First-principles data

Q: What does PBEsol give for CdO2SeSn (#123)?
A: The ρ_calc is 6.509 g/cm3, the mean nearest-neighbour (NN) spacing is 2.302 angstrom, the lattice parameter a is 3.950 angstrom, the cell parameter along the c axis is 5.594 angstrom and the average distance from the Sn site to its 4 nearest neighbors is 1.975 angstrom.

Task: estimate the PBE result for TaVO5 (I4mm).
Answer: ρ_calc 4.269 g/cm3, mean nearest-neighbour (NN) spacing 1.812 angstrom, lattice parameter a 5.134 angstrom, cell parameter along the c axis 9.206 angstrom and average distance from the V site to its 5 nearest neighbors 1.805 angstrom

Q: What does PBEsol give for YScIn2N4 (P4/mmm)?
A: The ρ_calc is 6.822 g/cm3, the mean nearest-neighbour (NN) spacing is 2.278 angstrom, the lattice parameter a is 3.307 angstrom, the cell parameter along the c axis is 9.335 angstrom and the average distance from the In site to its 6 nearest neighbors is 2.337 angstrom.

Q: What does PBEsol give for anatase TiO2 (I41/amd) (started as C2/c)?
A: The ρ_calc is 3.896 g/cm3, the mean nearest-neighbour (NN) spacing is 1.930 angstrom, the lattice parameter a is 3.773 angstrom, the cell parameter along the c axis is 9.564 angstrom and the min. NN distance for Ti is 1.930 angstrom.
Experiment gives it a density of 3.9 g/cm³ (anatase, specific gravity) and a = 3.785, c = 9.513 Å (anatase, powder, diffraction database).

Task: estimate the PBEsol result for AlAsBSb (#6).
Answer: ρ_calc 4.739 g/cm3, mean nearest-neighbour (NN) spacing 2.271 angstrom, lattice parameter a 6.813 angstrom, cell length b 3.810 angstrom, cell parameter along the c axis 6.831 angstrom and interaxial angle β in the conventional cell 112.1 degrees

Q: What does PBEsol give for AgCuSn2 (#156)?
A: The ρ_calc is 8.381 g/cm3, the mean nearest-neighbour (NN) spacing is 2.648 angstrom, the lattice parameter a is 4.207 angstrom and the average distance from the Ag site to its 8 nearest neighbors is 2.801 angstrom.

Task: estimate the PBE result for Ta6GaSn (P-6m2).
Answer: ρ_calc 14.36 g/cm3, mean nearest-neighbour (NN) spacing 2.876 angstrom, lattice parameter a 5.931 angstrom, cell parameter along the c axis 4.837 angstrom and average distance from the Ta site to its 12 nearest neighbors 2.961 angstrom

Task: estimate the rVV10 result for PtSn3Te8 (#164).
Answer: ρ_calc 7.031 g/cm3, mean nearest-neighbour (NN) spacing 3.001 angstrom, lattice parameter a 4.276 angstrom, cell parameter along the c axis 23.45 angstrom and average distance from the Te site to its 3 nearest neighbors 3.002 angstrom

Task: estimate the r²SCAN result for Cu3In (#221).
Answer: ρ_calc 9.147 g/cm3, mean nearest-neighbour (NN) spacing 2.696 angstrom, lattice parameter a 3.813 angstrom and average distance from the Cu site to its 12 nearest neighbors 2.696 angstrom

Q: What does PBE give for BaCd3Te4 (#221)?
A: The ρ_calc is 6.028 g/cm3, the mean nearest-neighbour (NN) spacing is 3.237 angstrom, the lattice parameter a is 6.474 angstrom and the average distance from the Te site to its 6 nearest neighbors is 3.237 angstrom.

Q: What does PBEsol give for GeSi (#119)?
A: The ρ_calc is 5.032 g/cm3, the mean nearest-neighbour (NN) spacing is 2.559 angstrom, the lattice parameter a is 4.933 angstrom, the cell parameter along the c axis is 2.731 angstrom and the average distance from the Si site to its 6 nearest neighbors is 2.617 angstrom.

Q: What does PBEsol give for CdP2 (cadmium diphosphide) (#98)?
A: The ρ_calc is 4.469 g/cm3, the mean nearest-neighbour (NN) spacing is 2.338 angstrom, the lattice parameter a is 7.652 angstrom, the cell parameter along the c axis is 4.426 angstrom and the average distance from the P site to its 4 nearest neighbors is 2.402 angstrom.
Measurements on it find a = 7.683, c = 4.46 Å (X-ray diffraction). Measurements on CdP2 (tetragonal) find a density of 4.19 g/cm³.

Q: What does PBEsol give for Se5Te4 (#1) (P1-ordered, unlike-pair fraction 67%)?
A: The ρ_calc is 6.031 g/cm3, the mean nearest-neighbour (NN) spacing is 2.596 angstrom, the lattice parameter a is 6.875 angstrom, the cell length b is 6.895 angstrom and the cell parameter along the c axis is 6.946 angstrom.

Task: estimate the PBEsol result for HgPbSTe (R3m).
Answer: ρ_calc 8.912 g/cm3, mean nearest-neighbour (NN) spacing 2.903 angstrom, lattice parameter a 4.252 angstrom, cell parameter along the c axis 20.26 angstrom and average distance from the Hg site to its 6 nearest neighbors 2.917 angstrom

Task: estimate the PBEsol result for AgBPt3 (#191).
Answer: ρ_calc 16.30 g/cm3, mean nearest-neighbour (NN) spacing 2.255 angstrom, lattice parameter a 5.489 angstrom, cell parameter along the c axis 5.498 angstrom and average distance from the Ag site to the atoms in its nearest-neighbour shell 3.050 angstrom

Q: What does rev-vdW-DF2 give for TlCl (thallium chloride) (#63)?
A: The ρ_calc is 6.522 g/cm3, the mean nearest-neighbour (NN) spacing is 3.009 angstrom, the lattice parameter a is 4.206 angstrom, the cell length b is 12.06 angstrom, the cell parameter along the c axis is 4.816 angstrom and the average distance from the Tl site to its 5 nearest neighbors is 3.167 angstrom.
In the lab, TlCl (cubic, Pm-3m) shows a density of 7 g/cm³ (293 K).

Task: estimate the PBEsol result for GeTiCSn (P3m1).
Answer: ρ_calc 5.740 g/cm3, mean nearest-neighbour (NN) spacing 2.180 angstrom, lattice parameter a 3.376 angstrom, cell parameter along the c axis 7.364 angstrom and average distance from the Ti site to the atoms in its nearest-neighbour shell 1.958 angstrom

Task: estimate the PBE result for CaPbPt6O8 (Pm-3).
Answer: ρ_calc 12.48 g/cm3, mean nearest-neighbour (NN) spacing 2.147 angstrom, lattice parameter a 5.902 angstrom and average distance from the Pb site to its 8 nearest neighbors 2.655 angstrom

Q: What does rev-vdW-DF2 give for Hf2S3Te5W2 (#6)?
A: The ρ_calc is 8.379 g/cm3, the mean nearest-neighbour (NN) spacing is 2.652 angstrom, the lattice parameter a is 6.229 angstrom, the cell length b is 3.346 angstrom, the cell parameter along the c axis is 13.88 angstrom and the interaxial angle β in the conventional cell is 92.02 degrees.

Q: What does PBEsol give for Cl3HgNa2 (#164)?
A: The ρ_calc is 4.154 g/cm3, the mean nearest-neighbour (NN) spacing is 2.837 angstrom, the lattice parameter a is 4.025 angstrom, the cell parameter along the c axis is 10.06 angstrom and the average distance from the Hg site to its 6 nearest neighbors is 2.976 angstrom.

Q: What does PBE give for Si2TaZr (#47)?
A: The ρ_calc is 8.043 g/cm3, the mean nearest-neighbour (NN) spacing is 2.669 angstrom, the lattice parameter a is 3.735 angstrom, the cell length b is 3.812 angstrom, the cell parameter along the c axis is 4.761 angstrom and the average distance from the Ta site to its 12 nearest neighbors is 2.915 angstrom.

Q: What does PBE give for PbTiO3 (lead titanate) (#38)?
A: The ρ_calc is 7.753 g/cm3, the mean nearest-neighbour (NN) spacing is 1.985 angstrom, the lattice parameter a is 3.908 angstrom, the cell length b is 5.687 angstrom, the cell parameter along the c axis is 5.840 angstrom and the average distance from the Ti site to its 6 nearest neighbors is 2.027 angstrom.
Experimentally, PbTiO3 (macedonite, tetragonal, P4mm) has a density of 7.82 g/cm³ (natural mineral).

Task: estimate the PBE result for CsCl-type AuLi (#221).
Answer: ρ_calc 10.90 g/cm3, mean nearest-neighbour (NN) spacing 2.722 angstrom, lattice parameter a 3.143 angstrom and average distance from the Li site to its 8 nearest neighbors 2.722 angstrom

Q: What does PBEsol give for AuBiI6K2 (#225)?
A: The ρ_calc is 4.960 g/cm3, the mean nearest-neighbour (NN) spacing is 3.162 angstrom, the lattice parameter a is 11.86 angstrom and the average distance from the Au site to its 6 nearest neighbors is 2.884 angstrom.

Q: What does PBEsol give for LuO7ScSi2 (#5)?
A: The ρ_calc is 4.888 g/cm3, the mean nearest-neighbour (NN) spacing is 1.728 angstrom, the lattice parameter a is 6.625 angstrom, the cell length b is 8.645 angstrom, the cell parameter along the c axis is 4.707 angstrom and the interaxial angle β in the conventional cell is 102.0 degrees.

Q: What does PBEsol give for As2Hg2Sr (#139)?
A: The ρ_calc is 8.677 g/cm3, the mean nearest-neighbour (NN) spacing is 2.841 angstrom, the lattice parameter a is 4.308 angstrom, the cell parameter along the c axis is 13.17 angstrom and the average distance from the Sr site to its 16 nearest neighbors is 3.612 angstrom.

Q: What does PBEsol give for GeO4Sn (#65)?
A: The ρ_calc is 6.546 g/cm3, the mean nearest-neighbour (NN) spacing is 1.929 angstrom, the lattice parameter a is 6.451 angstrom, the cell length b is 6.562 angstrom, the cell parameter along the c axis is 3.060 angstrom and the average distance from the Ge site to its 6 nearest neighbors is 1.924 angstrom.

Q: What does PBEsol give for NiSi6Ti2 (#71)?
A: The ρ_calc is 3.969 g/cm3, the mean nearest-neighbour (NN) spacing is 2.449 angstrom, the lattice parameter a is 3.459 angstrom, the cell length b is 7.264 angstrom, the cell parameter along the c axis is 10.75 angstrom and the average distance from the Ti site to its 8 nearest neighbors is 2.608 angstrom.

Q: What does PBE give for Sr2IrVO6 (I4/m)?
A: The ρ_calc is 7.096 g/cm3, the lattice parameter a is 5.521 angstrom, the cell parameter along the c axis is 7.897 angstrom and the average distance from the V site to its 6 nearest neighbors is 1.916 angstrom.

Q: What does PBE give for CsAlH4 (Pnma)?
A: The ρ_calc is 2.263 g/cm3, the mean nearest-neighbour (NN) spacing is 1.879 angstrom, the lattice parameter a is 9.972 angstrom, the cell parameter along the c axis is 7.948 angstrom and the min. NN distance for Al is 1.635 angstrom.
In the lab, it shows a = 9.885, b = 6.159, c = 7.918 Å (neutron powder diffraction, on the paper's own axes).

Task: estimate the PBEsol result for KInTe2 (I4/mcm).
Answer: ρ_calc 5.097 g/cm3, mean nearest-neighbour (NN) spacing 3.028 angstrom, lattice parameter a 8.561 angstrom, cell parameter along the c axis 7.274 angstrom and average distance from the K site to its 10 nearest neighbors 3.636 angstrom
Measurements on it find a = 8.52, c = 7.39 Å.

Q: What does PBEsol give for AgF3Hg2 (#164)?
A: The ρ_calc is 10.50 g/cm3, the mean nearest-neighbour (NN) spacing is 2.512 angstrom, the lattice parameter a is 3.063 angstrom, the cell parameter along the c axis is 11.02 angstrom and the average distance from the Hg site to its 6 nearest neighbors is 2.619 angstrom.